{"compound": "CoRh", "space_group": "P4/nmm", "method": "DFT-LDA", "elastic stiffness c13 [GPa]": 208.3, "elastic stiffness c33 [GPa]": 388.9, "elastic stiffness c44 [GPa]": 196.5, "largest on-site spin moment [μ_B]": 1.446, "magnetocrystalline anisotropy energy E_MCA (positive favors an easy axis) [meV atom⁻¹]": -0.067, "K_MCA (> 0 for an easy axis) [MJ/m³]": -0.919}
{"compound": "HfNi4Au", "space_group": "F-43m", "method": "HISS+SOC", "computed bandgap energy [eV]": 0.00}
{"compound": "alpha-trizinc diphosphide", "space_group": "P4₂/nmc", "system": "ε_biax = -3% in the (001) plane", "observed": "unstrained Zn3P2 (P42/nmc): volume 18.59 Å³/atom (diffraction)", "method": "GGA-PBEsol", "volume [Å³ per atom]": 17.4}
{"compound": "HfMo₂Se₂Te₄", "space_group": "P3m1", "method": "r²SCAN+rVV10", "E_f [eV/atom]": -0.64}
{"compound": "Hf₂Sb₄Ta₃", "space_group": "Cm", "method": "r²SCAN", "volume [Å³ per atom]": 22.2}
{"compound": "Co₆NiRh₄Ru", "space_group": "P1̄", "method": "GGA-PBEsol", "E_f [eV/atom]": 0.09}
{"compound": "Al₅As₄Bi₂In", "space_group": "P3m1", "method": "SCAN", "remark": "doubtful: it includes the strain energy of another functional's geometry", "E_f [eV/atom]": -0.28}
{"compound": "RbSc₂Se₄Tl", "space_group": "P6̄m2", "method": "HSE", "computed bandgap energy [eV]": 1.92}